Calculated properties

[DFT-r2SCAN] Zr₃H₄ (Fd3̄m): ΔHf = -0.47 eV atom⁻¹
[DFT-r2SCAN] LiAsO₃ (R3c): ΔHf = -1.57 eV atom⁻¹
[r²SCAN+rVV10] PbFe2Te4 (C2/m): ΔHf = -0.08 eV atom⁻¹
[DFT-r2SCAN] Mn₂PtAg₅B₂ (Pmmn): ΔHf = -0.20 eV atom⁻¹
[DFT-PBEsol] Tl₂Ag₃InTe₄ (Pmn2₁): ΔHf = -0.14 eV atom⁻¹
[r²SCAN+U] SrLaCrO₄ (I4mm): ΔHf = -3.18 eV atom⁻¹
[r²SCAN+rVV10] SrAlON (I2₁2₁2₁): ΔHf = -2.17 eV atom⁻¹
[DFT-PBE] RbBaVS4 (P21/m): ΔHf = -1.42 eV atom⁻¹
[DFT-r2SCAN] CaYNiSi₂ (C2/m): ΔHf = -0.66 eV atom⁻¹
[DFT-r2SCAN] SrHgF₃ (I4/mmm): ΔHf = -3.06 eV atom⁻¹
[r²SCAN+rVV10] Rb₂Ac₂SeS₃ (P3m1): ΔHf = -2.15 eV atom⁻¹
[DFT-PBE] CaLaMnH₆ (F4̄3m): ΔHf = -0.52 eV atom⁻¹
[DFT-r2SCAN] PbCuO2 (Imma): ΔHf = -0.97 eV atom⁻¹
[r²SCAN+U] Li3Fe2PdF12 (I41md): ΔHf = -2.56 eV atom⁻¹
[DFT-r2SCAN] Cs₂KYF₆ (P2₁/c): ΔHf = -3.60 eV atom⁻¹
[r²SCAN+U+rVV10] CrNbO₄ (Cmmm): ΔHf = -2.72 eV atom⁻¹
[DFT-r2SCAN] ScAlN₂ (R3̄m): ΔHf = -1.38 eV atom⁻¹
[DFT-r2SCAN] TaFe₃ (P4̄m2): ΔHf = -0.06 eV atom⁻¹
[DFT-r2SCAN] Mg₂Si (Pnma): ΔHf = -0.12 eV atom⁻¹ [observed: Mg2Si (Fm-3m): formation enthalpy -67 kJ/mol]
[DFT-PBE] TlCaI₃ (Cmcm): ΔHf = -1.25 eV atom⁻¹
[r²SCANh] ZnBeGe2N4 (Pmm2): ΔHf = -0.52 eV atom⁻¹
[r²SCAN+U] pyroxene-type FeGeO₃: ΔHf = -1.77 eV atom⁻¹
[r²SCAN+rVV10] CsSrBi (P4/nmm): ΔHf = -0.91 eV atom⁻¹
[r²SCAN+rVV10] AgCrP₂Se₆ (P3̄1c): ΔHf = -0.35 eV atom⁻¹
[HSEsol] Rb₂CuSbBr₆ (Fm3̄m): ΔHf = -1.12 eV atom⁻¹
[DFT-PBE] Ni₄Si₇B₂ (P4̄2m): ΔHf = -0.12 eV atom⁻¹
[DFT-HSE06] corundum-type Ga₂O₃: ΔHf = -1.93 eV atom⁻¹ [observed: Ga2O3 (monoclinic, C2/m): formation enthalpy -1089.1 kJ/mol (298 K)]
[DFT-PBE] TmBO₃ (R3̄c): ΔHf = -3.12 eV atom⁻¹
[DFT-r2SCAN] LaCd4Bi4 (C2/m): ΔHf = -0.25 eV atom⁻¹
[r²SCAN+U] Ra₂PbCoO₆ (I4/mmm): ΔHf = -1.80 eV atom⁻¹
[r²SCAN+rVV10] Au₂ThF₆ (Ibam): ΔHf = -2.66 eV atom⁻¹
[DFT-r2SCAN] IrSn4 (P3121): ΔHf = -0.17 eV atom⁻¹